According to HSE06, KFePdF₆ (P4mm, No. 99) has a volume of 15.6 Å³/atom. At the r²SCAN level, Ba₄Nb₂WMoO₁₂ (I4₁/amd, No. 141) shows a volume of 13.6 Å³/atom. At the r2SCAN+U level, Ba3Ni2Tc2O12 (R3m) shows a volume of 13.2 Å³/atom. Experiment gives SrO (Fm-3m) a volume of 17.18 Å³/atom (diffraction). At the r²SCAN level, zinc-blende strontium oxide (F4̄3m, No. 216) shows a volume of 21.8 Å³/atom. At the PBE level, cadmium orthotellurate (P2₁/c, No. 14) shows a volume of 13.1 Å³/atom. At the r²SCAN level, RbMg2Zn2As3 (R-3m) shows a volume of 24.1 Å³/atom. At the PBE level, LiFeF₄ (C2, No. 5) shows a volume of 10.9 Å³/atom. As measured, BiVO4 (Pbcn) has a volume of 13.51 Å³/atom (diffraction). According to PBE, bismuth vanadate (Amm2, No. 38) has a volume of 25.1 Å³/atom. At the r2SCAN+rVV10 level, cesium lithium tungstate (I4̄, No. 82) shows a volume of 20.0 Å³/atom. At the PBE level, InNbF₆ (Fm3̄m, No. 225) shows a volume of 26.7 Å³/atom. According to r2SCAN+rVV10, RbFeBeAs₂ (P4₂/mmc, No. 131) has a volume of 21.6 Å³/atom. According to r²SCAN, SrBiAs₂ (C2/m, No. 12) has a volume of 28.9 Å³/atom. At the r2SCAN+U level, NaLiNi₂F₆ (R3, No. 146) shows a volume of 10.9 Å³/atom. According to r2SCAN+rVV10, SrVF₆ (R3̄, No. 148) has a volume of 12.2 Å³/atom. At the r²SCAN level, Ta₂NiB₂H (P4/mbm, No. 127) shows a volume of 9.5 Å³/atom. According to HSEsol, Cs₂Pd₃Se₅ (R3̄m, No. 166) has a volume of 29.3 Å³/atom. According to r2SCAN+D4, (PCl3)(P4O9) (R3m) has a volume of 18.7 Å³/atom. As measured, LuAu (Pm-3m) has a volume of 21.35 Å³/atom (diffraction). At the PBE level, LuAu (Cmcm, No. 63) shows a volume of 22.8 Å³/atom. According to PBE, Y(BH₄)H₂ (P3̄, No. 147) has a volume of 10.4 Å³/atom. According to r²SCAN, RhSn₄ (R3̄m, No. 166) has a volume of 24.3 Å³/atom. In experiments on HgF2 (Fm-3m), the volume is 14.17 Å³/atom (diffraction). At the PBE level, mercuric fluoride (P4/nmm, No. 129) shows a volume of 14.6 Å³/atom. According to PBE, AgBS2 (I-42d) has a volume of 16.4 Å³/atom. When YAuIn (P-62m) is measured, the volume is 22.24 Å³/atom (diffraction). According to r²SCAN, YAuIn (F-43m) has a volume of 25.5 Å³/atom. Experiment gives Na2S (Fm-3m) a volume of 23.39 Å³/atom (diffraction). According to r²SCAN, Na2S (Pnma) has a volume of 21.1 Å³/atom.